Relaxed structures from a DFT study of Pd on Ga's site in GaP (F-43m)

They can include metastable forms and reference structures, such as a clean host or a free molecule. Learned potentials proposed many of the starting structures, and made any amorphous part.

A periodic cell (Ga26P27Pd, charge -1), relaxed in r2SCAN:
54
Lattice="-8.178 0 8.178 0 8.178 8.178 -8.178 8.178 0" pbc="T T T"
Ga -10.822 8.179 2.652
P -4.089 4.075 4.088
P -6.805 6.813 4.083
P -9.518 9.544 4.069
Ga -10.912 5.466 5.448
Ga -8.171 8.176 5.442
Ga -10.925 10.868 5.439
Ga -0.014 5.438 5.454
Ga -5.449 5.456 5.455
P -6.818 4.093 6.82
P -9.544 6.825 6.816
P -4.068 6.816 6.805
P -12.298 9.537 6.841
P -6.807 9.539 6.81
P -9.558 12.225 6.796
Pd -8.171 0.023 8.183
Ga -8.178 5.462 8.178
Ga -10.921 8.175 8.188
Ga -5.436 8.174 8.168
Ga -13.659 10.919 8.23
Ga -8.179 10.898 8.177
Ga -10.883 13.624 8.168
Ga -5.473 13.623 8.182
P -9.536 4.094 9.539
P -12.289 6.817 9.55
P -6.81 6.825 9.542
P -9.549 9.539 9.547
P -4.059 9.537 9.517
P -9.429 14.929 9.457
P -15 9.544 9.567
P -6.8 12.228 9.557
P -12.261 12.286 9.55
Ga -10.91 5.457 10.898
Ga -5.44 5.471 10.911
Ga -13.652 8.235 10.896
Ga -8.185 8.176 10.913
Ga -16.308 10.935 10.896
Ga -10.915 10.91 10.916
Ga -5.434 10.87 10.913
Ga -8.166 13.616 10.902
P -9.55 6.812 12.272
P -12.264 9.538 12.27
P -6.838 9.544 12.287
P -14.976 12.291 12.275
P -9.552 12.287 12.263
P -12.263 15.029 12.269
Ga -10.88 8.235 13.64
Ga -13.616 10.911 13.62
Ga -8.228 10.928 13.645
Ga -5.533 8.178 13.701
P -9.529 9.536 14.977
P -12.268 12.282 14.988
P -15.104 14.928 15.074
Ga -10.871 10.915 16.305

A periodic cell (Ga26P27Pd, charge -1, atomic moments summing to 1.3 μB), relaxed in r2SCAN:
54
Lattice="-8.178 0 8.178 0 8.178 8.178 -8.178 8.178 0" pbc="T T T"
Ga -2.713 0.007 2.714
Ga -8.198 5.489 2.712
P -4.087 4.082 4.09
P -6.804 6.805 4.101
P -9.536 9.541 4.098
Ga -5.465 0.008 5.464
Ga -5.468 5.426 5.469
Ga -8.173 8.174 5.453
Ga -10.897 10.912 5.459
P -6.825 4.04 6.825
P -9.535 6.806 6.821
P -4.098 6.807 6.805
P -12.259 9.54 6.82
P -6.815 9.544 6.818
P -9.537 12.285 6.817
Pd -8.18 0.135 8.178
Ga -8.178 5.426 8.178
Ga -13.648 5.49 8.162
Ga -2.704 5.493 8.192
Ga -10.903 8.174 8.183
Ga -5.452 8.174 8.173
Ga -13.633 10.871 8.218
Ga -8.177 10.92 8.179
P -9.53 4.04 9.532
P -6.819 6.807 9.536
P -9.538 9.544 9.54
P -4.094 9.54 9.537
P -12.258 12.278 9.543
P -6.817 12.286 9.541
P -9.504 15.04 9.515
P -12.255 6.806 9.552
P -14.933 9.477 9.603
Ga -10.887 5.426 10.887
Ga -13.596 8.182 10.939
Ga -8.182 8.174 10.904
Ga -16.314 10.87 10.902
Ga -10.906 10.911 10.908
Ga -5.458 10.912 10.896
Ga -13.63 13.629 10.905
P -9.55 6.807 12.258
P -6.819 9.541 12.259
P -12.266 9.552 12.268
P -14.992 12.277 12.276
P -9.541 12.276 12.259
P -12.267 14.995 12.267
Ga -8.161 5.493 13.648
Ga -10.934 8.188 13.599
Ga -13.626 10.911 13.627
Ga -8.224 10.872 13.629
Ga -10.905 13.627 13.628
P -9.6 9.492 14.93
P -12.275 12.278 14.992
P -15.022 15.041 15.028
Ga -10.903 10.872 16.31

A periodic cell (Ga26P27Pd, charge +1), relaxed in r2SCAN:
54
Lattice="-8.178 0 8.178 0 8.178 8.178 -8.178 8.178 0" pbc="T T T"
Ga -2.739 0.08 2.738
Ga -2.704 5.385 2.707
Ga -8.163 5.514 2.719
Ga -8.155 10.869 2.742
Ga -5.367 8.128 2.812
P -4.09 4.066 4.092
P -6.792 6.795 4.131
P -9.526 9.537 4.122
Ga -5.444 0.08 5.438
Ga -2.801 8.142 5.374
Ga -5.472 5.387 5.476
Ga -10.899 5.462 5.455
Ga -8.165 8.166 5.473
Ga -10.89 10.929 5.464
Ga -5.46 10.911 5.462
P -6.837 4.011 6.835
P -9.53 6.799 6.828
P -4.125 6.8 6.793
P -12.235 9.538 6.827
P -6.818 9.547 6.822
P -9.532 12.293 6.822
Pd -8.173 0.182 8.184
Ga -8.177 5.421 8.177
Ga -13.641 5.513 8.199
Ga -2.713 5.515 8.151
Ga -10.886 8.168 8.19
Ga -5.47 8.167 8.168
Ga -13.618 10.866 8.197
Ga -8.176 10.922 8.18
Ga -2.739 10.871 8.151
P -9.516 4.013 9.52
P -6.827 6.8 9.53
P -9.535 9.548 9.536
P -4.118 9.541 9.526
P -12.252 12.282 9.549
P -6.824 12.297 9.536
P -9.504 15.088 9.51
P -12.225 6.794 9.564
P -14.898 9.395 9.643
Ga -5.457 5.465 10.897
Ga -8.189 8.169 10.885
Ga -10.894 10.911 10.896
Ga -5.466 10.931 10.888
P -9.563 6.799 12.228
P -6.828 9.544 12.235
P -9.548 12.285 12.249
P -12.266 9.571 12.268
P -14.983 12.284 12.283
P -12.267 14.991 12.268
Ga -8.2 5.514 13.638
Ga -8.209 10.869 13.613
P -9.629 9.412 14.9
P -12.282 12.286 14.984
P -15.026 15.087 15.029

A periodic cell (Ga26P27Pd, charge -3), relaxed in r2SCAN:
54
Lattice="-8.178 0 8.178 0 8.178 8.178 -8.178 8.178 0" pbc="T T T"
P -4.09 4.102 4.09
P -6.819 6.818 4.067
P -9.544 9.539 4.08
Ga -8.177 8.176 5.438
Ga -5.466 5.471 5.465
Ga -10.895 10.912 5.46
P -6.814 4.064 6.815
P -9.543 6.807 6.814
P -4.067 6.817 6.821
P -12.278 9.542 6.811
P -6.811 9.544 6.812
P -9.537 12.294 6.819
Pd -8.179 0.018 8.178
Ga -8.177 5.432 8.177
Ga -10.919 8.179 8.178
Ga -5.438 8.177 8.178
Ga -13.658 10.87 8.247
Ga -8.177 10.924 8.178
Ga -10.87 13.666 8.25
P -9.539 4.066 9.54
P -12.287 6.817 9.537
P -6.813 6.807 9.545
P -15.024 9.51 9.512
P -9.543 9.544 9.545
P -4.076 9.539 9.545
P -12.272 12.265 9.538
P -6.819 12.296 9.537
P -9.516 15.028 9.52
Ga -10.893 5.468 10.891
Ga -8.178 8.179 10.92
Ga -13.667 8.254 10.866
Ga -16.289 10.869 10.877
Ga -10.923 10.914 10.925
Ga -5.461 10.912 10.892
Ga -13.622 13.612 10.914
Ga -8.251 13.667 10.871
Ga -10.879 16.295 10.881
P -9.536 6.816 12.287
P -12.265 9.523 12.269
P -6.808 9.541 12.279
P -14.998 12.264 12.262
P -9.534 12.261 12.274
P -12.266 14.985 12.267
Ga -13.609 10.915 13.611
Ga -10.911 13.609 13.62
Ga -10.864 8.254 13.668
Ga -8.248 10.865 13.659
Ga -16.285 13.667 13.663
Ga -13.653 16.296 13.653
P -9.505 9.505 15.029
P -12.26 12.263 15
P -15.016 15.028 15.016
Ga -10.873 10.868 16.286
Ga -13.664 13.668 16.283

A periodic cell (Ga26P27Pd, atomic moments summing to 0.6 μB), relaxed in r2SCAN:
54
Lattice="-8.178 0 8.178 0 8.178 8.178 -8.178 8.178 0" pbc="T T T"
Ga -5.469 5.475 0.013
Ga -2.697 0.038 2.701
Ga -5.447 2.724 2.728
Ga -8.165 5.469 2.721
Ga -5.413 8.179 2.769
P -4.087 4.08 4.09
P -6.801 6.805 4.105
P -9.525 9.542 4.095
Ga -2.731 2.724 5.45
Ga -5.483 0.038 5.475
Ga -5.462 5.429 5.468
Ga -10.905 5.458 5.454
Ga -0.014 5.475 5.463
Ga -8.169 8.174 5.457
P -6.83 4.054 6.824
P -9.537 6.812 6.82
P -4.096 6.808 6.806
P -12.268 9.54 6.831
P -6.811 9.545 6.815
P -9.544 12.257 6.81
Pd -8.178 0.111 8.181
Ga -8.178 5.441 8.178
Ga -2.702 5.481 8.163
Ga -10.903 8.174 8.185
Ga -5.452 8.175 8.172
Ga -13.64 10.892 8.207
Ga -8.177 10.908 8.179
P -9.53 4.053 9.529
P -6.817 6.812 9.536
P -9.543 9.544 9.542
P -4.086 9.542 9.525
P -12.255 12.282 9.543
P -6.809 12.258 9.548
P -9.467 15.01 9.495
P -12.257 6.806 9.552
P -14.937 9.47 9.607
Ga -10.891 5.43 10.89
Ga -5.452 5.458 10.902
Ga -8.185 8.174 10.899
Ga -16.325 10.894 10.901
Ga -10.906 10.912 10.906
P -9.551 6.808 12.255
P -6.832 9.543 12.263
P -12.265 9.555 12.268
P -14.987 12.281 12.278
P -9.548 12.283 12.256
P -12.267 14.999 12.267
Ga -10.937 8.186 13.594
Ga -13.626 10.912 13.629
Ga -8.219 10.895 13.628
P -9.593 9.484 14.928
P -12.278 12.283 14.99
P -15.055 15.011 15.053
Ga -10.897 10.891 16.316

A periodic cell (Ga26P27Pd, atomic moments summing to 1.9 μB), relaxed in r2SCAN:
54
Lattice="-8.178 0 8.178 0 8.178 8.178 -8.178 8.178 0" pbc="T T T"
Ga -2.719 2.724 0.01
Ga -2.729 0.012 2.729
Ga -5.452 2.737 2.727
Ga -0.008 2.727 2.72
Ga -8.177 5.453 2.732
P -4.089 4.097 4.089
P -6.816 6.82 4.087
P -9.543 9.543 4.093
Ga -5.449 0.013 5.449
Ga -2.727 2.737 5.45
Ga -5.451 5.463 5.449
Ga -8.171 2.724 5.46
Ga -10.9 5.45 5.455
Ga -8.178 8.181 5.452
P -6.814 4.096 6.814
P -9.54 6.816 6.815
P -4.088 6.82 6.816
P -12.262 9.543 6.813
P -6.816 9.543 6.817
P -9.54 12.27 6.815
Ga -5.457 2.727 8.167
Ga -13.624 5.452 8.181
Ga -8.178 5.457 8.178
Ga -2.732 5.453 8.173
Ga -10.903 8.181 8.178
Ga -5.453 8.181 8.178
Ga -8.178 10.91 8.178
Pd -8.174 16.322 8.181
P -9.541 4.096 9.543
P -12.268 6.82 9.54
P -6.814 6.816 9.542
P -15.003 9.539 9.53
P -9.539 9.543 9.54
P -4.093 9.542 9.545
P -12.273 12.259 9.548
P -6.815 12.27 9.541
P -9.558 14.977 9.558
Ga -10.906 5.463 10.905
Ga -5.455 5.452 10.901
Ga -13.636 8.193 10.898
Ga -8.178 8.181 10.904
Ga -10.905 10.902 10.907
P -9.54 6.82 12.269
P -12.265 9.544 12.269
P -6.812 9.542 12.264
P -14.986 12.259 12.262
P -9.545 12.257 12.275
P -12.266 14.983 12.268
Ga -8.181 5.453 13.624
Ga -10.895 8.194 13.639
Ga -13.627 10.902 13.629
P -9.524 9.534 15.011
P -12.258 12.257 14.989
P -14.974 14.977 14.976

A periodic cell (Ga63P64Pd, charge -1, atomic moments summing to 1.3 μB), relaxed in r2SCAN:
128
Lattice="-10.904 0 10.904 0 10.904 10.904 -10.904 10.904 0" pbc="T T T"
Ga -10.918 8.216 2.702
P -4.086 4.087 4.087
P -6.815 6.814 4.089
P -9.53 9.538 4.094
P -12.265 12.266 4.088
Ga -10.9 10.901 5.444
Ga -13.625 13.628 5.449
Ga -5.452 -0.001 5.452
Ga -5.452 5.451 5.452
Ga -8.181 8.176 5.458
P -6.817 4.087 6.818
P -9.541 6.803 6.82
P -4.089 6.814 6.815
P -12.265 9.539 6.815
P -6.812 9.542 6.813
P -14.992 12.265 6.816
P -9.542 12.268 6.815
P -12.265 14.998 6.814
Ga -8.196 5.427 8.196
Ga -10.904 8.174 8.178
Ga -5.456 8.177 8.182
Ga -13.63 10.9 8.178
Ga -8.176 10.906 8.176
Ga -16.359 13.627 8.183
Ga -10.902 13.635 8.178
Ga -13.624 16.363 8.184
P -12.263 6.81 9.545
P -6.82 6.803 9.541
P -14.993 9.539 9.543
P -9.541 9.54 9.541
P -4.091 9.54 9.531
P -17.721 12.265 9.543
P -12.268 12.269 9.54
P -6.815 12.268 9.543
P -14.995 14.997 9.543
P -9.541 15.001 9.541
P -12.266 17.733 9.541
P -9.553 4.048 9.551
Pd -10.907 0.137 10.902
Ga -10.904 5.429 10.904
Ga -19.109 8.217 10.891
Ga -13.63 8.174 10.904
Ga -8.178 8.174 10.904
Ga -2.695 8.222 10.916
Ga -16.364 10.901 10.907
Ga -10.904 10.906 10.904
Ga -5.444 10.902 10.901
Ga -19.097 13.588 10.942
Ga -13.63 13.635 10.906
Ga -8.177 13.636 10.902
Ga -16.354 16.361 10.914
Ga -10.903 16.373 10.905
P -12.218 20.492 12.229
P -12.256 4.048 12.256
P -14.988 6.803 12.267
P -9.544 6.809 12.264
P -17.715 9.538 12.277
P -12.267 9.541 12.267
P -6.815 9.539 12.265
P -20.386 12.208 12.329
P -14.993 12.268 12.266
P -9.54 12.268 12.268
P -4.086 12.265 12.265
P -17.717 14.993 12.269
P -12.267 15.001 12.267
P -6.812 14.998 12.265
P -14.983 17.733 12.261
P -9.54 17.732 12.269
Ga -13.612 5.427 13.611
Ga -16.351 8.176 13.626
Ga -10.904 8.174 13.63
Ga -13.632 10.907 13.632
Ga -8.178 10.9 13.63
Ga -21.769 13.589 13.617
Ga -16.356 13.633 13.635
Ga -10.906 13.636 13.63
Ga -5.448 13.627 13.624
Ga -19.082 16.353 13.631
Ga -13.63 16.368 13.631
Ga -8.184 16.362 13.624
Ga -16.353 19.081 13.629
Ga -13.603 21.799 13.605
Ga -19.042 10.916 13.671
P -12.266 6.803 14.987
P -14.995 9.542 14.996
P -9.543 9.539 14.993
P -17.693 12.274 15.019
P -12.265 12.268 14.993
P -6.816 12.266 14.992
P -20.443 14.993 14.996
P -14.989 15 14.991
P -9.543 14.998 14.996
P -17.72 17.721 14.992
P -12.261 17.731 14.986
P -14.988 20.448 14.988
Ga -13.626 8.177 16.351
Ga -16.356 10.915 16.356
Ga -10.907 10.902 16.364
Ga -19.077 13.632 16.356
Ga -13.634 13.632 16.357
Ga -8.183 13.628 16.359
Ga -21.798 16.361 16.358
Ga -16.356 16.359 16.356
Ga -10.916 16.36 16.354
Ga -19.083 19.081 16.359
Ga -13.629 19.08 16.353
P -12.277 9.54 17.716
P -15.02 12.274 17.692
P -9.543 12.266 17.721
P -17.722 14.999 17.722
P -12.269 14.995 17.714
P -20.45 17.732 17.728
P -14.992 17.72 17.72
P -17.725 20.448 17.725
Ga -13.67 10.921 19.041
Ga -10.891 8.22 19.11
Ga -16.355 13.632 19.078
Ga -10.946 13.592 19.091
Ga -19.081 16.368 19.082
Ga -13.63 16.353 19.081
Ga -16.359 19.081 19.083
Ga -19.109 21.799 19.108
P -12.329 12.221 20.379
P -14.997 14.995 20.443
P -17.727 17.732 20.451
P -20.486 20.492 20.491
Ga -13.618 13.591 21.766
Ga -16.358 16.36 21.797

A periodic cell (Ga63P64Pd, charge +1), relaxed in r2SCAN:
128
Lattice="-10.904 0 10.904 0 10.904 10.904 -10.904 10.904 0" pbc="T T T"
Ga -5.458 5.459 0.002
Ga -2.72 0.046 2.72
Ga -2.711 5.415 2.71
Ga -8.181 5.463 2.722
Ga -10.883 8.234 2.712
Ga -5.433 8.155 2.729
Ga -10.884 13.597 2.729
Ga -8.086 10.888 2.819
P -4.087 4.078 4.086
P -6.811 6.806 4.092
P -9.517 9.536 4.118
P -12.257 12.264 4.104
Ga -10.902 5.46 5.445
Ga -2.731 8.155 5.431
Ga -5.453 0.021 5.451
Ga -2.723 2.733 5.457
Ga -5.452 5.445 5.451
Ga -0.005 5.459 5.457
Ga -13.624 8.187 5.452
Ga -8.172 8.154 5.472
Ga -10.894 10.899 5.464
Ga -5.452 10.895 5.452
Ga -8.176 13.638 5.468
P -6.817 4.079 6.816
P -9.543 6.795 6.831
P -4.092 6.807 6.812
P -12.264 9.541 6.821
P -6.816 9.533 6.817
P -14.991 12.268 6.817
P -9.539 12.269 6.822
P -12.266 14.999 6.819
Ga -2.816 10.895 8.085
Ga -8.187 0.046 8.18
Ga -5.448 2.732 8.181
Ga -8.193 5.416 8.192
Ga -13.633 5.457 8.175
Ga -2.724 5.463 8.18
Ga -16.356 8.188 8.184
Ga -10.905 8.172 8.182
Ga -5.469 8.157 8.174
Ga -13.627 10.908 8.181
Ga -8.178 10.9 8.179
Ga -10.903 13.636 8.18
Ga -5.468 13.64 8.174
Ga -8.192 16.379 8.19
P -12.263 6.802 9.544
P -6.831 6.796 9.542
P -14.987 9.541 9.544
P -9.542 9.536 9.541
P -4.114 9.54 9.518
P -12.265 12.27 9.543
P -6.821 12.271 9.538
P -14.989 14.998 9.541
P -9.546 15.003 9.545
P -12.266 17.741 9.541
P -9.56 4.033 9.555
P -17.707 12.263 9.55
Pd -10.902 0.19 10.905
Ga -10.904 5.432 10.903
Ga -5.447 5.459 10.897
Ga -19.101 8.237 10.924
Ga -13.625 8.172 10.902
Ga -8.183 8.173 10.904
Ga -2.706 8.24 10.88
Ga -16.346 10.899 10.913
Ga -10.904 10.903 10.903
Ga -5.463 10.9 10.893
Ga -19.086 13.592 10.923
Ga -13.627 13.635 10.904
Ga -8.181 13.636 10.902
Ga -2.726 13.594 10.876
Ga -10.904 16.376 10.904
P -12.25 4.033 12.248
P -12.209 20.534 12.22
P -14.977 6.795 12.264
P -9.545 6.802 12.262
P -17.693 9.537 12.289
P -12.266 9.536 12.265
P -6.821 9.541 12.263
P -14.987 12.269 12.268
P -9.544 12.271 12.264
P -4.101 12.264 12.254
P -17.719 14.989 12.276
P -12.263 15.003 12.261
P -6.819 14.999 12.265
P -14.977 17.749 12.257
P -9.542 17.742 12.266
P -20.358 12.145 12.362
Ga -8.177 5.456 13.631
Ga -10.903 8.172 13.624
Ga -5.453 8.189 13.623
Ga -13.629 10.9 13.629
Ga -8.182 10.908 13.625
Ga -16.341 13.638 13.631
Ga -10.906 13.636 13.626
Ga -5.456 13.636 13.624
Ga -13.617 16.38 13.616
P -12.265 6.795 14.976
P -14.992 9.533 14.99
P -9.544 9.541 14.986
P -17.677 12.293 15.034
P -12.271 12.271 14.985
P -6.817 12.268 14.989
P -20.434 14.991 14.996
P -14.985 15.021 14.981
P -9.543 14.999 14.987
P -17.717 17.727 14.992
P -12.26 17.747 14.977
P -14.984 20.448 14.983
Ga -10.915 10.9 16.342
Ga -13.634 13.641 16.339
Ga -8.182 13.637 16.348
Ga -8.184 8.188 16.353
Ga -16.356 16.366 16.355
P -12.291 9.538 17.69
P -15.035 12.294 17.676
P -9.553 12.266 17.702
P -17.729 15.02 17.727
P -12.279 14.994 17.712
P -20.453 17.748 17.733
P -14.995 17.729 17.718
P -17.729 20.448 17.727
Ga -10.929 8.236 19.096
Ga -10.931 13.598 19.073
P -12.352 12.154 20.349
P -14.996 14.992 20.433
P -17.735 17.748 20.452
P -20.499 20.534 20.495

A periodic cell (Ga63P64Pd, charge -3), relaxed in r2SCAN:
128
Lattice="-10.904 0 10.904 0 10.904 10.904 -10.904 10.904 0" pbc="T T T"
P -4.088 4.09 4.088
P -6.819 6.821 4.085
P -9.55 9.547 4.063
P -12.267 12.264 4.068
Ga -8.195 8.197 5.436
Ga -10.906 10.904 5.431
Ga -13.617 13.62 5.439
Ga -5.452 5.458 5.452
P -6.816 4.09 6.816
P -9.54 6.817 6.814
P -4.086 6.821 6.818
P -12.268 9.539 6.811
P -6.815 9.541 6.814
P -14.991 12.27 6.817
P -9.541 12.266 6.809
P -12.269 14.994 6.818
Ga -8.193 5.44 8.192
Ga -10.908 8.176 8.177
Ga -5.437 8.197 8.194
Ga -13.631 10.899 8.176
Ga -8.176 10.909 8.176
Ga -16.37 13.62 8.191
Ga -10.899 13.632 8.175
Ga -13.614 16.376 8.194
P -9.543 4.067 9.545
P -12.266 6.809 9.542
P -6.816 6.818 9.539
P -14.996 9.54 9.54
P -9.541 9.541 9.541
P -4.064 9.546 9.55
P -17.739 12.264 9.542
P -12.268 12.268 9.54
P -6.809 12.266 9.542
P -14.99 14.993 9.538
P -9.541 14.997 9.541
P -12.261 17.746 9.548
Pd -10.905 0.016 10.902
Ga -10.904 5.429 10.905
Ga -13.631 8.175 10.9
Ga -8.177 8.176 10.909
Ga -16.377 10.904 10.902
Ga -10.904 10.905 10.904
Ga -5.431 10.904 10.906
Ga -13.633 13.632 10.909
Ga -8.175 13.632 10.899
Ga -16.355 16.357 10.912
Ga -10.905 16.378 10.904
Ga -19.115 13.596 10.968
Ga -13.595 19.118 10.973
P -20.475 12.241 12.238
P -12.243 20.477 12.243
P -12.264 4.066 12.265
P -14.994 6.817 12.268
P -9.541 6.809 12.267
P -17.745 9.547 12.259
P -12.267 9.541 12.267
P -6.812 9.539 12.269
P -14.999 12.266 12.267
P -9.54 12.268 12.268
P -4.068 12.263 12.267
P -17.712 15.002 12.262
P -12.267 14.997 12.268
P -6.818 14.994 12.269
P -15.003 17.71 12.266
P -9.549 17.747 12.259
Ga -13.616 5.441 13.616
Ga -16.372 8.198 13.614
Ga -10.9 8.176 13.631
Ga -13.632 10.909 13.633
Ga -8.177 10.9 13.631
Ga -19.122 10.971 13.59
Ga -21.745 13.595 13.597
Ga -16.368 13.634 13.636
Ga -10.91 13.632 13.633
Ga -5.439 13.62 13.616
Ga -19.078 16.346 13.634
Ga -13.636 16.364 13.637
Ga -8.196 16.377 13.613
Ga -16.35 19.074 13.636
Ga -10.972 19.12 13.593
Ga -13.601 21.744 13.601
P -12.268 6.817 14.993
P -14.994 9.542 14.993
P -9.54 9.539 14.996
P -17.714 12.261 14.998
P -12.267 12.266 15
P -6.817 12.27 14.991
P -20.45 15.001 15
P -14.992 14.988 14.993
P -9.539 14.994 14.99
P -17.72 17.715 14.992
P -12.265 17.711 15.002
P -15.005 20.444 15.004
Ga -19.076 13.634 16.344
Ga -13.636 19.074 16.349
Ga -13.614 8.197 16.371
Ga -16.356 10.923 16.357
Ga -10.902 10.903 16.377
Ga -13.635 13.634 16.369
Ga -8.192 13.62 16.369
Ga -21.797 16.357 16.358
Ga -16.355 16.352 16.356
Ga -10.916 16.356 16.355
Ga -19.077 19.074 16.362
Ga -16.356 21.804 16.356
P -12.259 9.546 17.744
P -14.997 12.261 17.716
P -9.541 12.263 17.739
P -17.719 14.988 17.72
P -12.26 15 17.714
P -20.446 17.711 17.71
P -14.991 17.715 17.721
P -17.708 20.444 17.708
Ga -13.59 10.97 19.123
Ga -16.344 13.634 19.077
Ga -10.967 13.594 19.117
Ga -13.634 16.344 19.078
Ga -19.075 16.364 19.076
Ga -21.741 19.118 19.118
Ga -16.362 19.074 19.077
Ga -19.111 21.745 19.111
P -17.71 17.711 20.446
P -12.236 12.239 20.476
P -14.999 15 20.452
P -20.469 20.476 20.467
Ga -13.596 13.594 21.744
Ga -19.119 19.119 21.74
Ga -16.357 16.356 21.797

A periodic cell (Ga63P64Pd, charge -2, atomic moments summing to 0.7 μB), relaxed in r2SCAN:
128
Lattice="-10.904 0 10.904 0 10.904 10.904 -10.904 10.904 0" pbc="T T T"
P -4.087 4.088 4.085
P -6.817 6.816 4.087
P -9.542 9.548 4.071
P -12.255 12.271 4.065
Ga -5.453 5.453 5.45
Ga -8.187 8.191 5.441
Ga -10.904 10.907 5.435
Ga -13.622 13.618 5.436
P -6.817 4.088 6.816
P -9.541 6.821 6.814
P -4.089 6.816 6.814
P -12.268 9.545 6.811
P -6.815 9.543 6.814
P -14.994 12.269 6.816
P -9.54 12.268 6.81
P -12.271 14.988 6.811
Ga -8.187 5.448 8.185
Ga -10.908 8.181 8.176
Ga -5.441 8.192 8.186
Ga -13.632 10.903 8.177
Ga -8.176 10.909 8.175
Ga -16.375 13.616 8.188
Ga -10.902 13.63 8.174
Ga -13.63 16.355 8.18
P -9.546 4.084 9.544
P -12.27 6.817 9.538
P -6.815 6.82 9.539
P -14.998 9.546 9.541
P -9.54 9.543 9.539
P -4.069 9.548 9.539
P -12.268 12.268 9.54
P -6.81 12.268 9.539
P -14.998 14.986 9.537
P -9.539 14.992 9.538
P -12.271 17.714 9.537
P -17.747 12.268 9.554
Pd -10.903 0.046 10.903
Ga -10.905 5.449 10.903
Ga -5.448 5.458 10.907
Ga -13.633 8.181 10.9
Ga -8.177 8.181 10.906
Ga -16.375 10.905 10.905
Ga -10.904 10.905 10.903
Ga -5.435 10.905 10.9
Ga -13.634 13.629 10.906
Ga -8.175 13.63 10.9
Ga -10.905 16.36 10.903
Ga -13.603 19.097 10.931
Ga -19.111 13.626 10.959
P -12.2 20.43 12.207
P -12.264 4.084 12.263
P -14.996 6.821 12.267
P -9.539 6.818 12.268
P -17.743 9.548 12.264
P -12.268 9.543 12.267
P -6.811 9.545 12.265
P -20.447 12.273 12.276
P -14.999 12.268 12.267
P -9.541 12.268 12.266
P -4.063 12.269 12.252
P -17.709 15.012 12.267
P -12.27 14.991 12.268
P -6.811 14.988 12.268
P -14.997 17.72 12.264
P -9.54 17.715 12.268
Ga -13.623 5.449 13.619
Ga -16.371 8.193 13.618
Ga -10.902 8.181 13.63
Ga -13.633 10.909 13.63
Ga -8.177 10.903 13.63
Ga -19.107 10.963 13.609
Ga -21.755 13.631 13.607
Ga -16.363 13.637 13.634
Ga -10.908 13.63 13.632
Ga -5.436 13.617 13.618
Ga -19.075 16.36 13.637
Ga -13.633 16.364 13.632
Ga -8.181 16.356 13.626
Ga -16.347 19.087 13.631
Ga -10.931 19.094 13.607
Ga -13.566 21.778 13.566
P -12.269 6.82 14.992
P -14.996 9.543 14.991
P -9.542 9.545 14.996
P -17.71 12.268 15.002
P -12.269 12.268 14.996
P -6.816 12.269 14.991
P -20.444 15.014 15.005
P -14.992 14.997 14.991
P -9.54 14.988 14.995
P -17.715 17.732 14.995
P -12.266 17.719 14.997
P -14.98 20.461 14.979
Ga -19.077 13.636 16.349
Ga -13.633 19.086 16.347
Ga -10.9 5.458 16.359
Ga -13.624 8.191 16.363
Ga -16.357 10.919 16.355
Ga -10.907 10.906 16.371
Ga -5.453 10.903 16.355
Ga -13.635 13.637 16.362
Ga -8.189 13.619 16.37
Ga -16.356 16.36 16.355
Ga -10.91 16.362 16.351
Ga -19.08 19.086 16.363
P -12.269 9.546 17.733
P -15.003 12.268 17.708
P -9.555 12.27 17.741
P -17.72 14.997 17.719
P -12.268 15.012 17.706
P -20.447 17.717 17.712
P -14.997 17.731 17.715
P -17.733 20.461 17.731
Ga -13.607 10.963 19.101
Ga -16.349 13.637 19.076
Ga -10.96 13.628 19.105
Ga -19.08 16.364 19.078
Ga -13.638 16.359 19.074
Ga -21.785 19.092 19.1
Ga -16.366 19.087 19.079
Ga -19.149 21.777 19.143
P -12.267 12.271 20.438
P -15.004 15.012 20.444
P -17.716 17.72 20.445
P -20.516 20.427 20.5
Ga -13.603 13.625 21.751
Ga -16.362 16.363 21.801
Ga -19.113 19.096 21.776
